Compound, Symmetry, Case, measured, Method, Atomic volume [Å^3/atom]
Ga5Al3Se7S, P3m1, -, -, HSE06+D3, 24.8
B1 In1 N2, P-3m1, -, -, PBEsol, 12.7
As1 Fe1 Ni1, P-62m, all spins aligned parallel, -, optB86b-vdW, 12.2
Pb2Cd2SnS5, I4mm, +1% biaxial strain in the (110) plane, -, PBEsol, 23.5
Ge1 N4 Sc2 Zn1, I-42m, -, -, PET-OMat-S (machine-learned potential), 13.3
Mo2 Ru3, P3m1, "ε_[0001] = +0.75%, uniaxial", -, r2SCAN, 14.5
In1 Mg2 O6 Sb1, R3, "ε_[0001] = +2%, uniaxial", -, HSE06, 11.3
HfC12, Fm-3m, -, -, PBEsol, 6.9
C3 Cr1 N3 Nb5, P3m1, -, -, PET-OMat-S (machine-learned potential), 10.9
Al1 S2 Sc4 Se1, P2/m, -, -, r2SCAN, 19.5
WCoNi2Al4, P4/mmm, -, -, r2SCAN, 12.7
Cu1 In1 O5 Sc2, P3m1, at 3 GPa, -, MACE-MPA-0 (machine-learned potential), 12.4
Ge1 Ni2 S4, Fd-3m, "(001) biaxial strain, ε = +3%", -, r²SCAN+SOC, 16.9
Ni1 Pt1 Si2 Zr2, R3m, -, -, PET-OMat-S (machine-learned potential), 17.7
Pt3CuSn6, R-3m, -, -, PBEsol, 21.2
Au1 Pt2 Sc1, P4/mmm, -, -, LAK, 17.1
Pd6Se, R-3m, -, -, PET-OMat-S (machine-learned potential), 15.7
Ag1 Pd2 Zn1, P4/mmm, Cmmm symmetry prior to relaxation, -, r²SCAN+SOC, 15.1
Mo5 Ta3, Imm2, at 8 GPa, -, EAM (force field), 15.9
Ca1 Ni2 Sb2, I4/mmm, -, -, PET-OMat-S (machine-learned potential), 20.6
CaMgPH, R-3m, -1% biaxial strain in the (0001) plane, -, PET-MAD-S 1.6 (machine-learned potential), 18.3
As3 S2 Se2, C2/m, -, -, PBEsol, 22.9
Ba5Bi2OSe, P4/mmm, -, -, PBEsol, 36.6
Nb2 Ru3 Sn2, R3m, -, -, r2SCAN, 17.5
MnPdP, Pmmn, spins up-down-up-down, -, LDA, 12.4
Mo1 Nb2 Ti1, P4/mmm, "ε_[001] = +0.5%, uniaxial", -, CHGNet 0.3.0 (machine-learned potential), 17.3
Bi1 Ga1 Nb2 Rh2, I-42d, -, -, HSE12s, 18.8
Y2In4O9, Cm, -, -, PET-MAD-S 1.6 (machine-learned potential), 12.8
F9 Ga1 Sc2, P-3m1, "ε_[0001] = -3.6%, uniaxial", -, PBEsol, 15.1
Be4 Na1 P3, R-3m, -, -, r2SCAN, 14.4
rock-salt HgSe, Fm-3m, at 3 GPa, HgSe (F-43m) at ambient pressure: volume 28.07 Å³/atom (diffraction), mBEEF, 22.6
BaCaGeS4, P21/m, -, -, PBEsol, 24.8